{"formula": "Ni₉MoAs₂", "sg": "P4/mmm", "xc": "MACE-MPA-0 (machine-learned potential)", "remark": "without LO-TO splitting", "highest zone-center phonon frequency [cm⁻¹]": 218}
{"formula": "Ag₅ZrLu₄", "sg": "P4/mmm", "xc": "PET-OMat-S (machine-learned potential)", "remark": "without LO-TO splitting", "highest zone-center phonon frequency [cm⁻¹]": 136}
{"formula": "Cu₆MnCr", "sg": "P4/mmm", "xc": "PET-OMat-S (machine-learned potential)", "remark": "not the ground state; without LO-TO splitting", "highest zone-center phonon frequency [cm⁻¹]": 250}
{"formula": "AlPtCoRu", "sg": "F4̄3m", "xc": "SOGGA", "remark": "without LO-TO splitting", "highest zone-center phonon frequency [cm⁻¹]": 292}
{"formula": "Al₅CuTi₄", "sg": "P4/mmm", "xc": "MACE-MPA-0 (machine-learned potential)", "remark": "without LO-TO splitting", "highest zone-center phonon frequency [cm⁻¹]": 285}
{"formula": "Al₄In₂P₃Sb₃", "sg": "P3m1", "xc": "PET-OMAD-S (machine-learned potential)", "remark": "without LO-TO splitting", "highest zone-center phonon frequency [cm⁻¹]": 424}
{"formula": "La₅As₄Bi", "sg": "I4/mmm", "xc": "SevenNet-0 (machine-learned potential)", "remark": "without LO-TO splitting", "highest zone-center phonon frequency [cm⁻¹]": 153}
{"formula": "AlB2-type HfB2", "sg": "P6/mmm", "case": "+3% uniaxial strain along [0001]", "xc": "CHGNet 0.3.0 (machine-learned potential)", "remark": "without LO-TO splitting", "highest zone-center phonon frequency [cm⁻¹]": 647}
{"formula": "Nb2Ni2Zn3", "sg": "C2/m", "xc": "MACE-MPA-0 (machine-learned potential)", "remark": "without LO-TO splitting", "highest zone-center phonon frequency [cm⁻¹]": 266}
{"formula": "Au₃CuAg₂", "sg": "P3m1", "xc": "PET-MAD-S 1.6 (machine-learned potential)", "remark": "without LO-TO splitting", "highest zone-center phonon frequency [cm⁻¹]": 200}
{"formula": "Pd₄FeMn₃", "sg": "P2/m", "xc": "PET-OMat-S (machine-learned potential)", "remark": "without LO-TO splitting", "highest zone-center phonon frequency [cm⁻¹]": 228}
{"formula": "In₃CuP₂Te₂", "sg": "P4̄m2", "xc": "GGA-PBEsol", "remark": "without LO-TO splitting", "highest zone-center phonon frequency [cm⁻¹]": 304}
{"formula": "tin carbide", "sg": "R3m", "xc": "GGA-PBEsol", "remark": "without LO-TO splitting", "highest zone-center phonon frequency [cm⁻¹]": 651}
{"formula": "FeRhZr₄", "sg": "I422", "xc": "PET-OMat-S (machine-learned potential)", "remark": "without LO-TO splitting", "highest zone-center phonon frequency [cm⁻¹]": 205}
{"formula": "wurtzite aluminum phosphide", "sg": "P6₃mc", "case": "-2.25% biaxial strain in the (0001) plane, other dimensions held", "xc": "GGA-PBEsol", "remark": "without LO-TO splitting", "highest zone-center phonon frequency [cm⁻¹]": 458}
{"formula": "CoCu₄Si₂S₇", "sg": "C2", "xc": "MACE-MPA-0 (machine-learned potential)", "remark": "not the ground state; without LO-TO splitting", "highest zone-center phonon frequency [cm⁻¹]": 479}
{"formula": "Zn₆IrEuBa", "sg": "P3m1", "xc": "r²SCAN", "remark": "without LO-TO splitting", "highest zone-center phonon frequency [cm⁻¹]": 182}
{"formula": "molybdenum phosphide", "sg": "P6₃/mmc", "case": "-2% biaxial strain in the (0001) plane", "xc": "PET-OMat-S (machine-learned potential)", "remark": "without LO-TO splitting", "highest zone-center phonon frequency [cm⁻¹]": 469, "expt.": "unstrained MoP (P-6m2): highest zone-centre phonon = 409 cm⁻¹ (single crystal, Raman at room temperature)"}
{"formula": "Zn₃S₂Se", "sg": "P6₃mc", "case": "at 2 GPa", "xc": "GGA-PBEsol", "remark": "without LO-TO splitting", "highest zone-center phonon frequency [cm⁻¹]": 347}
{"formula": "beta-uranium disilicide", "sg": "P6/mmm", "case": "+3% biaxial strain in the (10-10) plane, other dimensions held", "xc": "r²SCAN", "remark": "doubtful: the cell isn't fully relaxed; without LO-TO splitting", "highest zone-center phonon frequency [cm⁻¹]": 458}
{"formula": "C₆H₂Cl₂O₄", "sg": "P2₁/c", "case": "at 6 GPa", "xc": "rVV10", "remark": "without LO-TO splitting", "highest zone-center phonon frequency [cm⁻¹]": 2904}
{"formula": "C₅H₁₂N₂S", "sg": "P2₁/c", "case": "at 2 GPa", "xc": "HSE06+D3(BJ)", "remark": "without LO-TO splitting", "highest zone-center phonon frequency [cm⁻¹]": 3396}
{"formula": "NiRb₂Br₅", "sg": "I4mm", "xc": "PET-OMat-S (machine-learned potential)", "remark": "without LO-TO splitting", "highest zone-center phonon frequency [cm⁻¹]": 266}
{"formula": "InGaSe2", "sg": "P42/m", "xc": "PET-OMat-S (machine-learned potential)", "remark": "without LO-TO splitting", "highest zone-center phonon frequency [cm⁻¹]": 276}
{"formula": "half-Heusler CoTiAs", "xc": "LDA", "remark": "without LO-TO splitting", "highest zone-center phonon frequency [cm⁻¹]": 301}
{"formula": "ZnHg₃Se₂Te₂", "sg": "Pmm2", "xc": "PET-OMAD-S (machine-learned potential)", "remark": "without LO-TO splitting", "highest zone-center phonon frequency [cm⁻¹]": 184}
{"formula": "Ga₃Co₁₂Ir", "sg": "P4/mmm", "xc": "SevenNet-0 (machine-learned potential)", "remark": "without LO-TO splitting", "highest zone-center phonon frequency [cm⁻¹]": 231}
{"formula": "Pb3Sn2ZnS6", "sg": "C2/m", "xc": "GGA-PBEsol", "remark": "without LO-TO splitting", "highest zone-center phonon frequency [cm⁻¹]": 304}
{"formula": "IrCo6Ag5", "sg": "Cmmm", "xc": "SevenNet-l3i5 (machine-learned potential)", "remark": "without LO-TO splitting", "highest zone-center phonon frequency [cm⁻¹]": 242}
{"formula": "SnMoNbC", "sg": "P3̄m1", "xc": "PET-OMAD-S (machine-learned potential)", "remark": "without LO-TO splitting", "highest zone-center phonon frequency [cm⁻¹]": 631}
{"formula": "Cr₂ScGe₂", "sg": "I4/mmm", "xc": "HSE", "remark": "without LO-TO splitting", "highest zone-center phonon frequency [cm⁻¹]": 300}
{"formula": "C12H24N2Se2", "sg": "P-1", "xc": "rVV10", "remark": "without LO-TO splitting", "highest zone-center phonon frequency [cm⁻¹]": 3170}